Computed values

Calculations on bcc molybdenum with DFT-r2SCAN yield a resistivity ρ at 300 K of 6 micro-ohm cm. Measurements on Mo (Im-3m) find a resistivity of 5 μΩ cm (bulk).
With DFT-r2SCAN, we obtain for cubic Nb6AlTe (space group Pm-3, no. 200) a resistivity ρ at 300 K of 180 micro-ohm cm.
With PBEsol + spin-orbit coupling, we obtain for Pt5InSi (space group P4/mmm) a resistivity ρ at 300 K of 23 micro-ohm cm.
With DFT-r2SCAN, we obtain for hexagonal Sc2AsTe (space group P6_3/mmc, no. 194) a resistivity ρ at 300 K of 26 micro-ohm cm.
Calculations on monoclinic Ti2NbC (space group C2/m, no. 12) with DFT-r2SCAN yield a resistivity ρ at 300 K of 43 micro-ohm cm.
Calculations on hexagonal manganese antimonide with DFT-PBEsol yield a resistivity ρ at 300 K of 22 micro-ohm cm. In the lab, MnSb (P63/mmc) shows a resistivity of 93 μΩ cm (film, 16 nm, 295 K, Hall bar).
Calculations on tetragonal Sc5Rh4Si10 (space group P4/mbm, no. 127) with DFT-PBEsol yield a resistivity ρ at 300 K of 96 micro-ohm cm.
Calculations on orthorhombic SrAu2 (space group Imma, no. 74) with DFT-r2SCAN yield a resistivity ρ at 300 K of 16 micro-ohm cm.